1. Immm LiC(101) on Fm-3m BaTe(100), fit 2: r²SCAN+rVV10 work per unit area to separate the interface into two free surfaces 0.346 J m-2, shortest nearest-neighbour distance across the interface 2.86 angstrom, interface dipole potential step ΔV -0.457 eV
2. Pt₃Au–ZrO₂ interface: r2SCAN meta-GGA (remark: a learned potential made the glass; this method failed a lab check: effective work function on HfO₂) metal gate effective work function 5.01 eV
3. brannerite-type zinc metavanadate: r2SCAN meta-GGA bulk elastic modulus 61 GPa; vs lab value: bulk modulus 129 GPa (monoclinic ambient phase, 300 K, high-pressure synchrotron powder XRD)
4. amorphous Y0.8Si0.2O1.6 on GaN: r2SCAN meta-GGA (remark: a learned potential made the glass) mass density of the insulator 4.62 g/cm3, high-frequency dielectric constant of the insulator 3.50
5. pyrochlore La2Hf2O7 in Fd-3m, (111) surface: r2SCAN meta-GGA (remark: may be polar) E_surf 1.56 J m-2
6. I4/mmm Sr₂ZnN₂(001)/F4̄3m GaSb(100) interface: r²SCAN+rVV10 work per unit area to separate the interface into two free surfaces 1.07 J m-2, shortest nearest-neighbour distance across the interface 1.90 angstrom, interface dipole potential step ΔV -2.90 eV
7. BaZrO₃/BaSn₀.₂₅Ti₀.₇₅O₃ heterojunction, (001) orientation, at the in-plane lattice constant of LaInO₃: a dielectric-dependent hybrid with spin–orbit coupling band offset VBM(BaZrO₃) − VBM(BaSn₀.₂₅Ti₀.₇₅O₃) -0.590 eV, calculated energy gap of BaZrO₃ 5.27 eV, calculated energy gap of BaSn₀.₂₅Ti₀.₇₅O₃ 3.34 eV
8. Pnma TiSi(110)/Fm3̄m Cu(100) interface: r²SCAN+rVV10 work per unit area to separate the interface into two free surfaces 3.03 J m-2, shortest nearest-neighbour distance across the interface 2.31 angstrom, work function difference (TiSi minus Cu) -0.424 eV